At the HISS level, ZrIrCo4 (F-43m) shows a calculated band gap of 0.0 eV.
In the lab, unstrained Li2EuGeS4 (I-42m) shows a band gap of 2.54 eV. According to HSE06 hybrid DFT, Li2EuGeS4 (I-42m) (+0.75% biaxial strain in the (100) plane) has a calculated band gap of 1.7 eV.
According to HSE12s, LaAg3Al2 (P6/mmm) has a calculated band gap of 0.0 eV.
According to r2SCAN+D3(BJ), C6H6O7 (P2_12_12_1) (pressure: 2 GPa) has a calculated band gap of 4.8 eV.
According to r2SCAN+D3(BJ), C3H20N4Se10 (Fmm2) (on the lattice of C3H20N4S10) has a calculated band gap of 1.3 eV.
According to r2SCAN meta-GGA, Au2GaBSe4 (Ama2) (using the Ag2GaBSe4 cell parameters) has a calculated band gap of 0.0 eV.
At the r2SCAN meta-GGA level, SrZrSb2 (R-3m) shows a calculated band gap of 0.0 eV.
According to LDA (VWN), HfMnIrGe (F-43m) has a calculated band gap of 0.0 eV.
At the DFT-LDA level, Pt2Cu3Al5 (P4/mmm) (uniaxial strain ∥ [110]: +3.6%) shows a calculated band gap of 0.0 eV.
At the r2SCAN meta-GGA level, Pd3InSn2 (P6/mmm) (P6/mmm ordering, 30% unlike pairs) shows a calculated band gap of 0.0 eV.
At the r2SCAN-L level, WAlO4 (C2/m) ((100) plane strained biaxially by +1%) shows a calculated band gap of 1.3 eV.
According to OFR2, Zr2W3Cr (R-3m) has a calculated band gap of 0.0 eV.
According to HISS, C12H9NOS2 (P2_1/c) (pressure: 1 GPa) has a calculated band gap of 3.8 eV.
At the HSE06 hybrid DFT level, Pd2Au3AgIn3 (P-62m) (pressure: 5 GPa) shows a calculated band gap of 0.0 eV.
At the HSE06 hybrid DFT level, Cd2Hg4Se3S3 (P1) ((010) plane strained biaxially by +1%) shows a calculated band gap of 0.6 eV.
According to SCAN+rVV10, YFe2O6 (P-31m) has a calculated band gap of 0.0 eV.
At the HSE06 hybrid DFT level, Ag2GeSSe2 (Cmc21) shows a calculated band gap of 1.2 eV.
In the lab, MoO3 (Pnma) shows a band gap of 2.8 eV (powder, diffuse reflectance). According to r2SCAN+rVV10, molybdic anhydride (Cmcm) has a calculated band gap of 0.3 eV.
At the HSE06+D3(BJ) level, CBr2Se4 (Pna2_1) (pressure: 0.5 GPa) shows a calculated band gap of 2.2 eV.
According to vdW-DF3-opt2, C2CdN2Se2 (P2_1/c) has a calculated band gap of 2.4 eV.
According to HSE06@PBE, In4GaYN6 (P3) has a calculated band gap of 1.6 eV.
In experiments on SrCu2O2 (I41/amd), the band gap is 3.3 eV. According to AM05, SrCu2O2 (I4_1/amd) has a calculated band gap of 1.8 eV.
At the HSE06 hybrid DFT level, La3SnN2 (I4/mmm) (pressure: 1 GPa) shows a calculated band gap of 0.0 eV.
Measurements on BaBi2O6 (PbSb2O6 type, P-31m) at ambient pressure find a band gap of 1.93 eV. At the HSE06@PBE level, BaBi2O6 (P-31m) (pressure: 7.5 GPa) shows a calculated band gap of 2.9 eV.